crystal & symmetry & system & functional & remark & result & experiment \\
\hline
inverse Heusler Mn$_2$FeGa & F$\bar{4}$3m & - & HSE12 & - & electronic DOS in a window of about ±0.2 eV centered on the Fermi energy 0.288 states/eV per atom; spin polarization around the Fermi energy -33.85 %; maximum local spin moment 4.417 μ_B & - \\
Hg2Zn4S3Te3 & P3m1 & - & SG4 & - & bulk modulus 55 GPa & - \\
wadsleyite (Mg$_2$SiO$_4$) & - & - & hybrid DFT (HSE06) & - & lattice parameter along the a axis 5.698 Å; unit-cell parameter b 11.43 Å; unit cell dimension c 8.258 Å; density 3.474 g/cc; average nearest-neighbor distance 1.779 Å & a = 5.698, b = 11.438, c = 8.257 Å (diffraction, on the paper's own axes), density = 3.47 g/cm³ (β, 298 K) \\
CaAgN & P4$_2$/mmc & - & DFT (PBEsol) & - & ΔE$_f$ -0.36 eV per atom & - \\
MgCd3Zn2Se6 & P3m1 & - & PET-MAD-S 1.6 (machine-learned potential) & - & cell volume per atom 26.3 Å3/atom & - \\
NaAgC$_2$ & P4/mmm & - & DFT (PBEsol) & - & directional harmonic mean hole mass ⟨1/m$_h$*⟩⁻¹ 0.881 m_0; VRH shear modulus G 20.70 GPa; E$_{Hill}$ 53.36 GPa; C11 40.49 GPa; C12 13.81 GPa & - \\
BiCuSeO & P4/nmm & at 6 GPa & DFT (PBEsol) & - & lattice parameter along the a axis 3.850 Å; unit cell dimension c 8.588 Å; density 9.587 g/cc; average nearest-neighbor distance 2.375 Å; shortest bond length from Se to its first coordination sphere 2.450 Å; maximum distance from Se to its first-shell neighbors 2.450 Å & BiCuSeO (ZrCuSiAs type, P4/nmm) at ambient pressure: a = 3.927, c = 8.929 Å, density = 8.9 g/cm³ (298 K, theoretical density from lattice parameters) \\
Hf3SnSe5Te3 & P3m1 & - & rVV10 & - & C33 40.09 GPa; C44 7.64 GPa; ν (Hill average) 0.282 & - \\
Ni$_2$Al & Cmc2$_1$ & at 10 GPa & r2SCAN-L & - & cell volume per atom 11.2 Å3/atom & - \\
α-B & R$\bar{3}$m & +2.4% biaxial strain in the (0001) plane, other dimensions held & r2SCAN+D4 & - & E$_{strain}$ 14.10 meV per atom; average in-plane normal stress (+ tensile, − compressive) 12.35 GPa & - \\
RaSnF6 & R-3 & at 12 GPa & DFT (r2SCAN) & - & static dielectric constant ε$_0$ 6.7 & - \\
Ba$_2$LuAsO$_6$ & Fm$\bar{3}$m & - & vdW-DF2 & without LO-TO splitting & highest-frequency Γ mode without LO–TO splitting 645 1/cm & - \\
Mg$_2$Zn$_3$Al & R$\bar{3}$m & +0.8% biaxial strain in the (0001) plane & hybrid DFT (HSE06) & - & electronic DOS in a window of about ±0.2 eV centered on the Fermi energy 0.269 states/eV per atom; E$_{strain}$ 0.923 meV per atom; average in-plane normal stress (+ tensile, − compressive) 0.912 GPa & - \\
Ge3Si2 & R-3m & - & DFT (r2SCAN) & without LO-TO splitting & highest-frequency Γ mode without LO–TO splitting 482 1/cm & - \\
Ir$_3$InAl$_2$ & P4/mmm & on the lattice of Ni3InAl2 & DFT (r2SCAN) & - & phonon-limited in-plane resistivity ρ$_{ab}$ at 300 K 3.921 μΩ-cm; phonon-induced electrical resistivity in the c direction at 300 K 5.666 μΩ-cm; λ 0.280; electron mean free path λ (300 K) 79.27 nm & - \\
ScInS$_3$ & P2$_1$/m & - & HSE06+D3 & - & shortest bond length from In to its first coordination sphere 2.382 Å; maximum distance from In to its first-shell neighbors 2.574 Å & - \\
stannite Cu$_2$ZnGeSe$_4$ & I$\bar{4}$2m & -1% biaxial strain in the (001) plane & DFT (PBEsol) & - & lowest optical-branch frequency at the BZ center (negative for an imaginary mode) 59.09 1/cm & - \\
cadmoselite (CdSe) & - & - & HSEsol & - & calculated E$_g$^dir 1.487 eV & band gap = 1.74 eV (α, 298 K) \\
Cd$_2$Hg$_2$SSe$_2$Te & C2 & - & HISS+SOC & - & calculated E$_g$ 0.96 eV & - \\
Cd$_2$SnSiAs$_4$ & I$\bar{4}$2m & - & DFT-LDA & - & cell volume per atom 25.2 Å3/atom & - \\
IrPtSi$_2$ & Pmc2$_1$ & - & DFT (PBEsol) & - & cell volume per atom 14.5 Å3/atom & - \\
ZrCr$_2$Mn & F$\bar{4}$3m & - & MACE-MPA-0 (machine-learned potential) & - & ΔE$_f$ 0.13 eV per atom & - \\
Ba$_3$MgO$_4$ & Cmmm & - & DFT (PBEsol) & - & electron effective mass 0.56 m_0 & - \\
LaCuGe & P$\bar{6}$m2 & - & DFT-LDA & - & ΔE$_f$ -0.65 eV per atom & - \\
ordered Cd$_{0.75}$Hg$_{0.25}$Te & R3m & - & MACE-MPA-0 (machine-learned potential) & - & ΔE$_f$ -0.42 eV per atom & - \\
BaZrRhAl & F-43m & - & PET-OMat-S (machine-learned potential) & - & ΔE$_f$ 0.15 eV per atom & - \\
NaBeSb & P$\bar{6}$m2 & - & mTASK & - & electron effective mass 0.57 m_0 & - \\
Ba$_2$La$_4$SO$_7$ & R3m & +4.5% biaxial strain in the (0001) plane & hybrid DFT (HSE06) & - & perpendicular strain ε$_⊥$ along the (0001) normal -3.022 % & - \\
TiSiO$_4$ & C222$_1$ & - & SevenNet-0+D3(BJ) (machine-learned potential) & - & ΔE$_f$ -2.90 eV per atom & - \\
CaGeIn$_4$O$_8$ & R3m & - & SevenNet-0 (machine-learned potential) & - & bulk modulus 92 GPa & - \\
Nb6AlBi & Pm-3 & on the lattice of Nb6InBi & DFT (r2SCAN) & without LO-TO splitting & highest-frequency Γ mode without LO–TO splitting 252 1/cm & - \\
Na2SnZrS4 & P2/m & - & SevenNet-l3i5 (machine-learned potential) & - & frequency of the highest optical mode at Γ in the computed cell 273.9 1/cm & - \\